DFT results

PBEsol predicts that KBaBO3 (C2/m) has an atomic volume of 15 Å³ per atom. r2SCAN predicts that beryllium telluride (BeTe) (P4₂/mnm, No. 136) has an atomic volume of 24 Å³ per atom. PET-OMat-S (machine-learned potential) gives MoRh₂Cu (Pmmm, No. 47) an atomic volume of 14 Å³ per atom. PET-OMat-S (machine-learned potential) predicts that CdHfN₂ (R-3m, No. 166) has an atomic volume of 15 Å³ per atom. PET-OMAD-S (machine-learned potential) predicts that ScCu₄In (F-43m, No. 216) has an atomic volume of 14 Å³ per atom. LDA predicts that Ba₂AuAs (R-3m, No. 166) has an atomic volume of 34 Å³ per atom. PBEsol predicts that TeSO4 (Ima2) has an atomic volume of 15 Å³ per atom. PET-MAD-S 1.6 (machine-learned potential) gives NaBiSeTe (R3m, No. 160) an atomic volume of 30 Å³ per atom. r2SCAN gives ordered Cd₀.₂Mg₀.₈S₀.₄Se₀.₆ (Imm2, No. 44) an atomic volume of 25 Å³ per atom. PET-OMAD-S (machine-learned potential) gives Sc2LiGa (I4/mmm) an atomic volume of 19 Å³ per atom. r2SCAN predicts that Ti4NbWAl6 (C2/m) has an atomic volume of 16 Å³ per atom. LDA gives LiSrIrH₆ (F-43m, No. 216) an atomic volume of 10 Å³ per atom. r2SCAN gives Ti₃TaIr₂ (Cmmm, No. 65) an atomic volume of 15 Å³ per atom. PBEsol+U gives Zn₃S₂Se (R3m, No. 160) (+1.5% biaxial strain in the (0001) plane) an atomic volume of 20 Å³ per atom. r2SCAN gives LiZrIrSn (F-43m, No. 216) an atomic volume of 17 Å³ per atom. PBEsol predicts that Ca₂ScBiO₆ (R-3, No. 148) has an atomic volume of 13 Å³ per atom. In experiments on Ge (Fd-3m) at ambient pressure, the volume is 22.63 Å³/atom (298 K, diffraction). MS1 predicts that diamond-cubic germanium (Fd-3m, No. 227) (at 2 GPa) has an atomic volume of 22 Å³ per atom. SevenNet-0 (machine-learned potential) predicts that Sc₂HgIn (Fm-3m, No. 225) has an atomic volume of 22 Å³ per atom. HSE06 gives Zr₂Ti₃VC₆ (P4/mmm, No. 123) an atomic volume of 11 Å³ per atom. HSE06 predicts that ordered PtS₁.₇₅Te₀.₂₅ (R3m, No. 160) has an atomic volume of 22 Å³ per atom. PET-OMat-S (machine-learned potential) predicts that Al₃P₂Sb (I-4m2, No. 119) (-1% biaxial strain in the (001) plane) has an atomic volume of 23 Å³ per atom. PBEsol predicts that VFeSb (P6₃/mmc, No. 194) (-3% uniaxial strain along [1-100]) has an atomic volume of 14 Å³ per atom. AM05 gives ReIr3 (P63/mmc) an atomic volume of 14 Å³ per atom. optPBE-vdW predicts that TiPdGeSi (Pmn21) has an atomic volume of 17 Å³ per atom. PBEsol predicts that CaMgGe (Pnma) has an atomic volume of 23 Å³ per atom. When Nb2O5 (C2/m) is measured, the volume is 14.64 Å³/atom (diffraction). LDA gives R-diniobium pentoxide an atomic volume of 14 Å³ per atom. As measured, ScNi (Pm-3m) has a volume of 15.94 Å³/atom (diffraction). PET-OMAD-S (machine-learned potential) predicts that ScNi (Pm-3m, No. 221) has an atomic volume of 15 Å³ per atom. PET-OMat-S (machine-learned potential) gives ZrPd2Ga (Fm-3m) an atomic volume of 17 Å³ per atom. r2SCAN predicts that ordered Mg₀.₅Zn₀.₅S₀.₆₂₅Se₀.₃₇₅ (R3m, No. 160) has an atomic volume of 22 Å³ per atom. optB86b-vdW predicts that HfZrMoAu (P4mm, No. 99) has an atomic volume of 19 Å³ per atom. Measurements on unstrained WN (P-6m2) find a volume of 10.23 Å³/atom (diffraction). LAK gives NbO-type tungsten mononitride (-1% biaxial strain in the (001) plane) an atomic volume of 12 Å³ per atom. Experiment gives TiS3 (P21/m) a volume of 18.12 Å³/atom (293 K, diffraction). r2SCAN+rVV10 predicts that titanium trisulphide (TiS₃) (Cmcm, No. 63) has an atomic volume of 19 Å³ per atom.